DFT results

According to DFT-LDA, InGa₄P₄Sb in R3m (under uniaxial strain of -1% in the [0001] direction) has an atomic volume of 22 Å³/atom.
According to DFT (PBEsol), Ga₂AlAsSb₂ in I4̄m2 has an atomic volume of 21 Å³/atom.
According to rev-vdW-DF2, K2TaNbO6 in P4/mmm (at 2 GPa) has an atomic volume of 13 Å³/atom.
At the PBE+D3(BJ) level, InGa₂BN₄ in Cm shows an atomic volume of 11 Å³/atom.
At the PET-OMat-S (machine-learned potential) level, Ba₂FeVO₆ in Pmm2 (-3% (100) biaxial strain) shows an atomic volume of 13 Å³/atom.
At the MACE-MPA-0 (machine-learned potential) level, V4ZnPbC2 in P-6m2 shows an atomic volume of 13 Å³/atom.
According to r2SCAN meta-GGA, In₃P₂As in Cm (ordered Cm structure with 44% unlike-atom pairs) has an atomic volume of 27 Å³/atom.
According to DFT (PBE), NaNdZr2O6 in Fm-3m (at 10 GPa) has an atomic volume of 13 Å³/atom.
According to r2SCAN meta-GGA, alpha-MgH₂ has an atomic volume of 10 Å³/atom. When it is measured, the volume is 10.27 Å³/atom (diffraction).
According to MACE-MPA-0 (machine-learned potential), CrFePtNi in Pmm2 (+0.75% (100) biaxial strain) has an atomic volume of 13 Å³/atom.
At the MACE-MPA-0 (machine-learned potential) level, CaCl₂ in P4₂/mnm (at 1.5 gigapascals) shows an atomic volume of 28 Å³/atom. As measured, CaCl2 (Pnnm) at ambient pressure has a volume of 28.09 Å³/atom (diffraction).
At the PBEsol+D3 level, Al₃SbAs₂ in P3m1 (-3% (0001) biaxial strain) shows an atomic volume of 24 Å³/atom.